Simulation summary

formula  symmetry  system  theory  result  expt.
CaO₅PbZr  P-1, No. 2  -  r2SCAN meta-GGA  lattice constant a 5.524 Å; lattice constant b 6.346 Å; lattice constant c 7.617 Å; density 6.134 g/cm³; mean distance to the nearest neighbour 2.113 Å; shortest distance from Pb to its first shell of neighbours 2.078 Å  -
I₆KLaNa₂  R3, No. 146  +1.5% (0001) biaxial strain  r2SCAN meta-GGA  lattice constant a 8.320 Å; lattice constant c 22.14 Å; density 3.699 g/cm³; mean distance to the nearest neighbour 3.229 Å; shortest distance from Na to its first shell of neighbours 3.200 Å; longest distance from Na to its first shell of neighbours 3.322 Å  -
MgAl2O4 spinel  Fd-3m  -2.4% biaxial strain in the (111) plane  r2SCAN meta-GGA  lattice constant a 7.983 Å; density 3.719 g/cm³; mean distance to the nearest neighbour 1.894 Å; shortest distance from Mg to its first shell of neighbours 1.904 Å; longest distance from Mg to its first shell of neighbours 1.929 Å; strain normal to the (111) plane 1.212 %  unstrained MgAl2O4 (Fd-3m): density = 3.58 g/cm³ (293 K); unstrained MgAl2O4 (spinel, Fd-3m): a = 8.084 Å
GeNb₂O₈Sr  C2/m, No. 12  -2% (001) biaxial strain  HSE06 hybrid DFT  lattice constant a 8.702 Å; lattice constant b 5.660 Å; lattice constant c 7.256 Å; density 4.406 g/cm³; mean distance to the nearest neighbour 1.885 Å; shortest distance from Ge to its first shell of neighbours 1.839 Å  -
Ga3AlP3Sb  Amm2  -  r2SCAN meta-GGA  lattice constant a 3.975 Å; lattice constant b 7.968 Å; lattice constant c 11.27 Å; density 4.193 g/cm³; mean distance to the nearest neighbour 2.398 Å  -
CuNiSiSr  P6₃mc, No. 186  -  r2SCAN meta-GGA  lattice constant a 4.063 Å; lattice constant c 10.56 Å; density 5.235 g/cm³; mean distance to the nearest neighbour 2.524 Å  -
α-nitrogen (N)  -  external pressure of 1.5 GPa  HSE06+D3  lattice constant a 5.200 Å; density 1.323 g/cm³; mean distance to the nearest neighbour 1.101 Å; shortest distance from N to its first shell of neighbours 1.101 Å; longest distance from N to its first shell of neighbours 1.101 Å; change in volume -17.53 %  N (cubic, Pa-3) at ambient pressure: a = 5.66 Å; N2 (face-centred cubic, Pa-3) at ambient pressure: density = 1.026 g/cm³ (single crystal)
SSc₂Se₂  Immm, No. 71  -  r2SCAN meta-GGA  lattice constant a 3.738 Å; lattice constant b 5.403 Å; lattice constant c 11.53 Å; density 3.993 g/cm³; mean distance to the nearest neighbour 2.633 Å  -
LaPd2As2  Fmmm  -  DFT (PBEsol)  lattice constant a 6.044 Å; lattice constant b 6.055 Å; lattice constant c 10.39 Å; density 8.760 g/cm³; mean distance to the nearest neighbour 2.669 Å; mean distance from La to its 16 nearest neighbours 3.320 Å  -
Cd₂SeTe  I-42d, No. 122  external pressure of 1.5 GPa  HSE06 hybrid DFT  lattice constant a 6.288 Å; lattice constant c 12.56 Å; density 5.771 g/cm³; mean distance to the nearest neighbour 2.684 Å; shortest distance from Te to its first shell of neighbours 2.802 Å; longest distance from Te to its first shell of neighbours 2.802 Å  -
AuBiCaSr  F-43m, No. 216  -  HSE06 hybrid DFT  lattice constant a 7.806 Å; density 7.451 g/cm³; mean distance to the nearest neighbour 3.380 Å  -
B19 PtTi  -  -  r2SCAN meta-GGA  lattice constant a 4.602 Å; lattice constant b 2.761 Å; lattice constant c 4.853 Å; density 13.09 g/cm³; mean distance to the nearest neighbour 2.739 Å; shortest distance from Ti to its first shell of neighbours 2.739 Å  a = 4.592, b = 2.761, c = 4.838 Å (powder, on the paper's own axes)